compound; symmetry; measured; method; remark; result
Cd6MgSe3Te4; R3m; -; r2SCAN; -; minimum optical phonon frequency ω_min at the Γ point (imaginary modes negative) 17.60 cm-1
Al5N2P2Sb; R3m; -; r2SCAN; -; minimum optical phonon frequency ω_min at the Γ point (imaginary modes negative) 51.82 cm-1
KCu3O2; P-3m1; -; PBEsol; -; formation energy from the elements -0.69 eV/atom
FeSi; Pm-3m; FeSi (cubic B20, P213): highest zone-centre phonon = 454 cm⁻¹ (single crystal, 4 K, far-infrared reflectivity); PBEsol; without LO-TO splitting; maximum zone-center phonon frequency (no LO-TO splitting) 326 cm-1